Computed values

1. fcc Rh: PET-OMAD-S (machine-learned potential) Hill shear modulus 177.8 GPa, Young's modulus (Voigt–Reuss–Hill average) 438.9 GPa, c11 472.7 GPa, c12 176.0 GPa, c44 200.7 GPa, Poisson's ratio from the Hill-averaged bulk and shear moduli 0.234; vs observed: shear modulus = 150 GPa (298 K), Young's modulus = 386 GPa (293 K, 99% purity), C11 = 413 GPa (fcc, 300 K), C12 = 194 GPa (single crystal), C44 = 184.1 GPa (single crystal, 300 K), Poisson's ratio = 0.26 (fcc, 298 K, annealed)